Compound  Space group  Case  Method  Remark  Result  expt.
Cu4S4Zr  I-42m  +1.6% biaxial strain parallel to (110)  r2SCAN meta-GGA  -  lattice constant a 5.557 Å; lattice constant c 10.91 Å; density 4.669 g/cm³; mean distance to the nearest neighbour 2.344 Å; shortest distance from Zr to its first shell of neighbours 2.405 Å; longest distance from Zr to its first shell of neighbours 2.421 Å  -
LaRuSi3  Fmm2  -  DFT (PBEsol)  -  lattice constant a 5.989 Å; lattice constant b 5.966 Å; lattice constant c 9.915 Å; density 6.078 g/cm³; mean distance to the nearest neighbour 2.502 Å; mean distance from Ru to its 5 nearest neighbours 2.358 Å  -
Ag2Au3Cu  C2/m  [010] axis strained uniaxially by +3%  r2SCAN meta-GGA  -  lattice constant a 8.964 Å; lattice constant b 4.079 Å; lattice constant c 5.707 Å; density 14.57 g/cm³; mean distance to the nearest neighbour 2.816 Å; shortest distance from Au to its first shell of neighbours 2.804 Å  -
CaI6MgV  P312  -  HSE06+D3  -  lattice constant a 7.355 Å; lattice constant c 7.108 Å; density 4.372 g/cm³; mean distance to the nearest neighbour 2.910 Å; shortest distance from Mg to its first shell of neighbours 2.929 Å; longest distance from Mg to its first shell of neighbours 2.929 Å  -
Al2AsIn2N3  Cmm2  under 4.5 GPa pressure  r2SCAN meta-GGA  -  lattice constant a 6.762 Å; lattice constant b 7.112 Å; lattice constant c 4.961 Å; density 5.576 g/cm³; mean distance to the nearest neighbour 2.036 Å; shortest distance from N to its first shell of neighbours 1.899 Å  -
Ca4SeTe3  Cmmm  [010] axis strained uniaxially by -1.5%  r2SCAN meta-GGA  -  lattice constant a 8.897 Å; lattice constant b 12.36 Å; lattice constant c 4.444 Å; density 4.229 g/cm³; mean distance to the nearest neighbour 3.068 Å; shortest distance from Te to its first shell of neighbours 3.090 Å  -
anatase HfO2  -  [001] axis strained uniaxially by +2%  r2SCAN meta-GGA  -  lattice constant a 3.955 Å; lattice constant c 10.68 Å; density 8.367 g/cm³; mean distance to the nearest neighbour 2.048 Å; shortest distance from Hf to its first shell of neighbours 2.048 Å; longest distance from Hf to its first shell of neighbours 2.139 Å  unstrained HfO2 (tetragonal, P42/nmc): density 10.1 g/cm³
NiPSe3  C2/m  +3.6% biaxial strain in the (001) plane  r²SCAN+rVV10  not the ground state  lattice constant a 6.364 Å; lattice constant b 11.02 Å; lattice constant c 6.826 Å; density 4.761 g/cm³; mean distance to the nearest neighbour 2.297 Å; shortest distance from Se to its first shell of neighbours 2.233 Å  NiPSe3 (C2/m): a = 6.14 Å (on the paper's own axes)
Ga2PdSc3  P4/mmm  -  r2SCAN meta-GGA  -  lattice constant a 3.346 Å; lattice constant c 9.859 Å; density 5.726 g/cm³; mean distance to the nearest neighbour 2.875 Å  -
Ni2Si2Zr  I4/mmm  -  DFT (PBEsol)  -  lattice constant a 3.732 Å; lattice constant c 9.635 Å; density 6.552 g/cm³; mean distance to the nearest neighbour 2.374 Å; shortest distance from Si to its first shell of neighbours 2.247 Å; longest distance from Si to its first shell of neighbours 2.316 Å  a = 3.75, c = 9.68 Å (diffraction)
SSeTe2Zn4  Cm  [010] axis strained uniaxially by +3%  HSE06 hybrid DFT  -  lattice constant a 13.71 Å; lattice constant b 4.270 Å; lattice constant c 7.102 Å; density 5.109 g/cm³; mean distance to the nearest neighbour 2.466 Å; shortest distance from Te to its first shell of neighbours 2.595 Å  -
TiPd3Zn2  P4/mmm  -  r2SCAN meta-GGA  -  lattice constant a 2.875 Å; lattice constant c 10.47 Å; density 9.556 g/cm³; mean distance to the nearest neighbour 2.658 Å; mean distance from Ti to its 12 nearest neighbours 2.800 Å  -
Cd3Se3TeZn  Cm  under 1.5 GPa pressure  HSE06 hybrid DFT  -  lattice constant a 15.93 Å; lattice constant b 4.284 Å; lattice constant c 7.456 Å; density 5.660 g/cm³; mean distance to the nearest neighbour 2.573 Å; shortest distance from Se to its first shell of neighbours 2.471 Å  -
CuTa3W2  P4/mmm  -  r2SCAN meta-GGA  -  lattice constant a 3.240 Å; lattice constant c 9.279 Å; density 16.61 g/cm³; mean distance to the nearest neighbour 2.752 Å; mean distance from Cu to its 14 nearest neighbours 2.918 Å  -
Bi2CaMg3N6  P1  -  r2SCAN meta-GGA  -  lattice constant a 5.558 Å; lattice constant b 6.159 Å; lattice constant c 6.174 Å; density 5.555 g/cm³; mean distance to the nearest neighbour 2.103 Å; mean distance from Mg to its 4 nearest neighbours 2.111 Å  -
Sb2Sc3Se  Immm  [100] axis strained uniaxially by -2.4%  r2SCAN meta-GGA  -  lattice constant a 3.951 Å; lattice constant b 5.781 Å; lattice constant c 12.35 Å; density 5.384 g/cm³; mean distance to the nearest neighbour 2.830 Å; shortest distance from Se to its first shell of neighbours 2.783 Å  -
MoSi3C4  Cm  -  r2SCAN meta-GGA  -  lattice constant a 10.60 Å; lattice constant b 3.056 Å; lattice constant c 5.520 Å; density 4.290 g/cm³; mean distance to the nearest neighbour 1.891 Å; β of the conventional cell 98.80 °  -
BaLaZn4  P6/mmm  -  r2SCAN meta-GGA  -  lattice constant a 4.717 Å; lattice constant c 7.910 Å; density 5.858 g/cm³; mean distance to the nearest neighbour 2.944 Å; mean distance from Zn to its 7 nearest neighbours 2.947 Å  -
AlAsIn2P2  P3m1  -  r2SCAN meta-GGA  -  lattice constant a 4.122 Å; lattice constant c 10.08 Å; density 4.403 g/cm³; mean distance to the nearest neighbour 2.472 Å; shortest distance from Al to its first shell of neighbours 2.357 Å; longest distance from Al to its first shell of neighbours 2.499 Å  -
Al6N5P  P31m  -2.4% biaxial strain parallel to (0001)  r2SCAN meta-GGA  -  lattice constant a 5.462 Å; lattice constant c 5.226 Å; density 3.233 g/cm³; mean distance to the nearest neighbour 1.908 Å; shortest distance from Al to its first shell of neighbours 1.847 Å; longest distance from Al to its first shell of neighbours 1.937 Å  -
Sc2AsPSe8  C2  -  rVV10  -  lattice constant a 10.10 Å; lattice constant b 7.853 Å; lattice constant c 7.884 Å; density 4.400 g/cm³; mean distance to the nearest neighbour 2.398 Å; β of the conventional cell 92.11 °  -
rhombohedral LaAlO3  R-3c  +1% uniaxial strain along [11-20]  r2SCAN meta-GGA  -  lattice constant a 5.359 Å; lattice constant c 13.10 Å; density 6.497 g/cm³; mean distance to the nearest neighbour 2.022 Å; shortest distance from O to its first shell of neighbours 1.897 Å; longest distance from O to its first shell of neighbours 1.910 Å  unstrained LaAlO3 (perovskite, R-3c): a = 3.793 Å (pseudocubic perovskite cell); unstrained LaAlO3 (pseudocubic perovskite, R-3c): density 6.51 g/cm³ (single crystal, 298 K)
AgBr3ClRb2  Amm2  -  r2SCAN meta-GGA  -  lattice constant a 4.437 Å; lattice constant b 10.54 Å; lattice constant c 10.98 Å; density 3.584 g/cm³; mean distance to the nearest neighbour 2.777 Å  -
Ga3Mn2Ru  P4/mmm  -  r2SCAN meta-GGA  -  lattice constant a 3.031 Å; lattice constant c 9.270 Å; density 8.191 g/cm³; mean distance to the nearest neighbour 2.624 Å; mean distance from Ga to its 8 nearest neighbours 2.643 Å  -